Simulation summary

| Formula | Space group | System | Method | Remark | Result | measured |
|---|---|---|---|---|---|---|
| V2O5 | Pnma, no. 62 | - | DFT-PBEsol | doubtful: two programs disagree under PBEsol | R(589 nm) 20.66 %; n(589 nm) 2.666; n(193 nm) 2.061; 193 nm extinction coefficient 1.330 | V2O5 (Pmmn): refractive index = 2.42 |
| ZrAl3-type MnPd3 | - | (100)-plane biaxial strain: +2% | DFT-PBEsol | - | mean density of states in a window of roughly ±0.2 eV centred on EF 0.909 states/eV per atom; degree of spin polarisation around EF -1.62 %; largest single-site spin moment (m_max) 3.882 μ_B; strain-induced change in total energy 4.541 meV atom⁻¹; average in-plane normal stress (+ tensile, − compressive) 2.700 GPa | unstrained MnPd3 (tetragonal, I4/mmm): ordered moment = 4.1 μB (for Mn, 77 K) |
| CoAg5 | Cmmm, no. 65 | - | DFT-HSE06 | not the ground state | mean density of states in a window of roughly ±0.2 eV centred on EF 0.222 states/eV per atom; degree of spin polarisation around EF -0.10 %; largest single-site spin moment (m_max) 2.062 μ_B | - |
| BaPtO3 | P63/mmc, no. 194 | - | DFT-HSE06 | doubtful | harmonic average of the effective mass of holes over crystal directions 1.981 mₑ | - |
| RbLiSe | P4/nmm, no. 129 | uniaxially strained by -1.2% along [100] | PET-OMat-S+D3(BJ) (machine-learned potential) | - | atomic volume 25.3 A^3/atom | - |
| GeCoSi | Pnma, no. 62 | - | DFT-PBEsol | - | formation energy from the elements -0.20 eV/atom | - |
| Pt5Co2SiGe3 | P3m1, no. 156 | - | WC | doubtful: it includes the strain energy of another functional's geometry | formation energy from the elements -0.20 eV/atom | - |
| Cu3AsS4 | Fmm2, no. 42 | - | PET-OMat-S (machine-learned potential) | - | atomic volume 18.6 A^3/atom | Cu3AsS4 (Pmn21): volume = 18.27 Å³/atom (diffraction) |
| Pb5GeO8 | P-1, no. 2 | (001)-plane biaxial strain: +1% | rev-vdW-DF2 | - | calculated direct gap Eg,dir 2.121 eV | - |
| Zn2HgTe3 | P1, no. 1 | - | Stillinger-Weber (force field) | - | softest optical mode frequency at q = 0 (negative if unstable) 30.14 1/cm | - |
| TiCu2Ga5 | I4/mmm, no. 139 | (001)-plane biaxial strain: -1% | PET-OMAD-S (machine-learned potential) | - | atomic volume 14.1 A^3/atom | - |
| CdAl2O4 | Imma, no. 74 | - | DFT-r2SCAN | - | atomic volume 10.6 A^3/atom | - |
| NbTiMoS6 | P3m1, no. 156 | (0001)-plane biaxial strain: -2% | rVV10 | - | strain-induced change in total energy 11.27 meV atom⁻¹; average in-plane normal stress (+ tensile, − compressive) -4.790 GPa | - |
| AuIn2BiSe2 | I-4m2, no. 119 | - | DFT-PBEsol | without LO-TO splitting | top zone-centre optical mode 183 1/cm | - |
| NpSi | P21/m, no. 11 | (100)-plane biaxial strain: +4.5% | DFT-PBEsol | - | calculated energy band gap 0.00 eV | - |
| AsSeCl | P21/m, no. 11 | - | MACE-MPA-0+D3(BJ) (machine-learned potential) | without LO-TO splitting | top zone-centre optical mode 269 1/cm | - |
| MnPtCu2 | P4/mmm, no. 123 | - | vdW-DF | - | total magnetic moment per atom 1.15 μ_B/atom | - |
| LiBi2NbO6 | P21/c | - | DFT-PBEsol | doubtful | harmonic average of the effective mass of holes over crystal directions 0.985 mₑ | - |
| LaScOSe2 | P4/nmm | - | PBE0 | - | calculated direct gap Eg,dir 1.594 eV | - |
| B3Al5As3Sb5 | R3m, no. 160 | - | PET-OMat-S (machine-learned potential) | - | GH 34.36 GPa; E_VRH 87.25 GPa; c11 103.2 GPa; c12 34.92 GPa; c13 38.58 GPa; c33 145.7 GPa | - |
| C4H7BrAtNS2 | Cc | - | DFT-PBEsol | doubtful: the cell isn't fully relaxed | formation energy from the elements -0.17 eV/atom | - |
| Ti2NbCo4Ge4 | Immm | +0.75% biaxial strain in the (010) plane | DFT-r2SCAN | - | calculated energy band gap 0.00 eV | - |
| ThCu2Sb2 | P-3m1, no. 164 | - | SevenNet-l3i5 (machine-learned potential) | - | atomic volume 24.1 A^3/atom | - |
| LiLa2RuO6 | P21/c, no. 14 | under uniaxial strain of +2% in the [100] direction, other dimensions fixed | DFT-r2SCAN | - | total magnetic moment per atom 0.30 μ_B/atom | - |
| Mn4Pt4Ni | I4/mmm, no. 139 | - | DFT-PBEsol | not the ground state | ρ_calc 14.33 g cm⁻³; mean distance to the closest neighbouring atom 2.640 angstrom; cell length a 8.026 angstrom; lattice parameter c 3.810 angstrom; average distance from the Mn site to its 12 nearest neighbors 2.696 angstrom | - |
| NbMoN2 | R-3m, no. 166 | under 9 GPa | DFT-PBEsol | - | atomic volume 9.9 A^3/atom | - |
| NaLaCu2I6 | R-3, no. 148 | - | PET-OMat-S (machine-learned potential) | - | softest optical mode frequency at q = 0 (negative if unstable) 21.64 1/cm | - |
| Si2H2Cl4 | P21/c, no. 14 | - | HISS | - | calculated direct gap Eg,dir 6.406 eV | - |
| La2NiSb | Pnma, no. 62 | - | DFT-HSE06 | - | atomic volume 27.7 A^3/atom | - |
| Hf2InTe4 | P2/m, no. 10 | - | DFT-HSE06 | - | mean density of states in a window of roughly ±0.2 eV centred on EF 0.324 states/eV per atom | - |
| Sr2Mg3GaSn4 | P-4m2, no. 115 | - | PET-MAD-S 1.6 (machine-learned potential) | - | atomic volume 27.7 A^3/atom | - |
| ZrCoCu4 | F-43m | - | EAM (force field) | - | atomic volume 12.8 A^3/atom | - |